Simulation summary

pyrite-type silica (space group #205) was studied in LDA, where its volume equals 7 Å^3/atom. As measured, SiO2 (P3221) has a volume of 12.56 Å³/atom (diffraction).